Calculated properties

DFT (PBE) run on β-tin Ge in I41/amd finished: calculated density = 6.262 g/cc, avg. NN distance r_NN = 2.700 Å, a-axis length = 5.209 Å, c-axis lattice parameter = 2.839 Å, shortest Ge–X distance (X any atom) = 2.700 Å [experiment: Ge (diamond cubic, Fd-3m): density 5.323 g/cm³ (293 K)]
DFT (PBEsol) run on CdI2-type VTe2 finished: calculated density = 7.165 g/cc, avg. NN distance r_NN = 2.666 Å, a-axis length = 3.558 Å, c-axis lattice parameter = 6.471 Å, average distance from the V site to its 6 nearest neighbors = 2.666 Å [experiment: a = 3.689, c = 6.405 Å (CdI2 type)]
DFT (PBEsol) run on tetragonal strontium zirconium titanium oxide (Sr2ZrTiO6) in P4/mmm, ordering with P4/mmm symmetry, 33% of pairs unlike finished: calculated density = 5.245 g/cc, avg. NN distance r_NN = 2.131 Å
DFT (PBEsol) run on rhombohedral gallium oxide (Ga2O3) in R3m finished: calculated density = 6.056 g/cc, avg. NN distance r_NN = 1.946 Å, a-axis length = 3.153 Å, c-axis lattice parameter = 17.91 Å, average distance from the Ga site to its first coordination shell = 1.988 Å [experiment: Ga2O3 (hexagonal): density 6440 kg/m³]
DFT-LDA run on In4PAs3 in Pc finished: calculated density = 5.594 g/cc, avg. NN distance r_NN = 2.562 Å, a-axis length = 7.303 Å, b = 8.446 Å, c-axis lattice parameter = 7.295 Å, lattice angle β of the conventional cell = 109.4 deg
r2SCAN+rVV10 run on PbSnBr4 in P4/nmm finished: calculated density = 5.898 g/cc, avg. NN distance r_NN = 2.926 Å, a-axis length = 5.597 Å, c-axis lattice parameter = 11.60 Å, average distance from the Br site to its first coordination shell = 3.386 Å
PBE+D3(BJ) run on trigonal SrGeCO in P3m1 finished: calculated density = 4.841 g/cc, avg. NN distance r_NN = 2.050 Å, a-axis length = 3.480 Å, c-axis lattice parameter = 6.156 Å, average distance from the Sr site to its 3 nearest neighbors = 2.272 Å
DFT (PBEsol) run on rhombohedral Ce-Ir compound CeIr3 in R-3m finished: calculated density = 17.03 g/cc, avg. NN distance r_NN = 2.732 Å, a-axis length = 5.263 Å, c-axis lattice parameter = 26.22 Å, average distance from the Ce site to its first coordination shell = 3.244 Å [experiment: a = 5.295, c = 26.219 Å (rhombohedral PuNi3 type, hexagonal setting, diffraction)]